| crystal | symmetry | case | functional | remark | result | measured |
|---|---|---|---|---|---|---|
| Al3 As4 Ga2 P1 | Imm2 | - | PBEsol | - | atomic volume 22 Å3/atom | - |
| B1 Cl2 Cs1 O3 Zn2 | R32 | - | MACE-MPA-0+D3(BJ) (machine-learned potential) | - | atomic volume 23 Å3/atom | - |
| Br3 Fr1 Rb2 | P-3m1 | - | PBEsol | - | average ε_∞ 2.664; directionally averaged long-wavelength refractive index 1.632; extraordinary minus ordinary refractive index 0.004 | - |
| Nb1 Si6 Ta1 V1 | P2 | - | r2SCAN+SOC | - | DOS within ~0.2 eV of E_F 0.391 states/eV per atom | - |
| Nb4Mo3Ni | Pmmm | - | MACE-MPA-0 (machine-learned potential) | - | enthalpy of formation -0.1 eV per atom | - |
| As1 Au1 Pb1 | P3m1 | - | LDA+SOC | doubtful | average band velocity magnitude at E_F 8.722 10⁵ m/s | - |
| Cs2HgClBr3 | Immm | +0.5% biaxial strain in the (100) plane | LDA | - | strain energy per atom 0.234 meV atom⁻¹; mean in-plane stress (negative in compression) 0.214 GPa | - |
| Al2Se2Te | I41md | at 8 GPa | r2SCAN | - | volume change -18.07 % | - |
| Rb2LiAlF6 | P-3m1 | - | LDA | - | atomic volume 13 Å3/atom | - |
| LaAu2ZnSi | I-4m2 | - | PBEsol+D3 | - | DOS within ~0.2 eV of E_F 0.407 states/eV per atom | - |
| Al2 Mo1 Rh3 | P4/mmm | - | PET-OMat-S (machine-learned potential) | without LO-TO splitting | highest phonon wavenumber at q = 0 (without LO–TO splitting) 366 cm-1 | - |
| orthorhombic WP | - | under uniaxial strain of -2% in the [100] direction | r2SCAN+SOC | - | atomic volume 14 Å3/atom | unstrained WP (Pnma): volume = 14.39 Å³/atom (diffraction) |